Computed values

## NdAuPb (P-3m1)
SevenNet-0 (machine-learned potential) results
energy of formation: -0.52 eV/atom

## MgZnHf2O6 (R3)
MACE-MPA-0 (machine-learned potential) results
energy of formation: -3.07 eV/atom

## Pb2SnSe2Te (I4mm)
DFT (PBEsol) results
energy of formation: -0.42 eV/atom

## Ni6Ga6Sb (Immm)
DFT (PBE) results
energy of formation: -0.24 eV/atom

## Heusler ZnCo2Ge
SevenNet-l3i5 (machine-learned potential) results
energy of formation: -0.17 eV/atom

## SrLaCoO4 (Cmcm)
DFT (PBE) results
energy of formation: -2.37 eV/atom

## Na6NI3 (Fm-3m)
optB88-vdW results
remark: doubtful: it includes the strain energy of another functional's geometry
energy of formation: -0.91 eV/atom

## Al2BiPO8 (P222)
PBE+D3(BJ) results
energy of formation: -1.77 eV/atom

## CoAgAl (F-43m)
DFT-LDA results
remark: not the ground state; doubtful: it includes the strain energy of another functional's geometry
energy of formation: 0.55 eV/atom

## NaLiVO2 (Cm)
DFT (PBE) results
energy of formation: -1.71 eV/atom

## Mg2SSe (Cm)
PET-OMat-S (machine-learned potential) results
energy of formation: -1.33 eV/atom

## Bi3P (Cm)
AM05 results
energy of formation: 0.09 eV/atom

## NaCl-type gallium phosphide
RPBE results
energy of formation: 0.00 eV/atom
lab value: GaP (zincblende, F-43m): formation enthalpy = -100.4 kJ/mol (298.15 K)

## Pd3Li3Al2 (Pmm2)
r2SCAN meta-GGA results
remark: doubtful: it includes the strain energy of another functional's geometry
energy of formation: -0.49 eV/atom

## AlB2N2P (Cm)
rVV10 results
energy of formation: -0.59 eV/atom

## FeCu (R-3m)
DFT (PBE) results
remark: doubtful: it includes the strain energy of another functional's geometry
energy of formation: 0.17 eV/atom
lab value: FeCu (alloy, Fm-3m): formation enthalpy = 25.99 kJ/mol (DSC heat of decomposition into Fe and Cu)